[r2SCAN+rVV10] RhNbF8 (P-1): calculated band gap = 1.70 eV
[r²SCAN] PtPd2Co2Fe (Amm2): largest atomic moment = 3.38 μB, magnetisation = 1.21 T, size of the spin polarisation at Fermi level = 55 %, lead of parallel spins over the best other order = 56 meV per magnetic atom
[r2SCAN+rVV10] Ag3Sc2Sb3 (Amm2): volume = 22.6 Å³/atom
[r²SCAN] Cs2ScInF6 (Fm-3m): shear modulus = 13 GPa, Young's modulus = 35 GPa
[r²SCAN] VCoY2N4 (P-1): density = 5.79 g/cm³, energy above competing phases = 72 meV/atom, cohesive energy = 5.86 eV/atom, states at Fermi level = 0.12 per eV per atom
[PBEsol+DMFT at 600 K with a fixed double counting, paramagnetic] 1T-FeTe2 (P-3m1), double counting: fixed, kelvin: 600: paramagnet's gap by DMFT = 0.0 eV, mass enhancement by DMFT = 3.50, electronic heat capacity coefficient γ by DMFT, per formula unit = 44.8 mJ/(mol K²), paramagnet's largest lasting local moment along one axis by DMFT = 1.70 μB, largest instantaneous local moment along one axis by DMFT = 2.29 μB; vs expt.: FeTe2 (Pnnm): band gap = 0.35 eV (electrical transport)
[r²SCAN] WNbZrN5 (P21): formation energy = -1.06 eV/atom
[GGA-PBEsol] Pd2CoSc (P4/mmm): bulk modulus = 164 GPa
[r2SCAN+rVV10] LaAgSb2O5 (Pc): net magnetic moment = 0.00 μB/atom
[r²SCAN] Mg4La3Sb5O21 (C2), (30-1) facet (remark: may be polar): surface energy = 1.22 J/m2
[r2SCAN+rVV10] Hf2NiGeTe5 (R3m): volume = 26.3 Å³/atom
[r²SCAN] Mo2Al2O7 (P-1): net magnetic moment = 0.00 μB/atom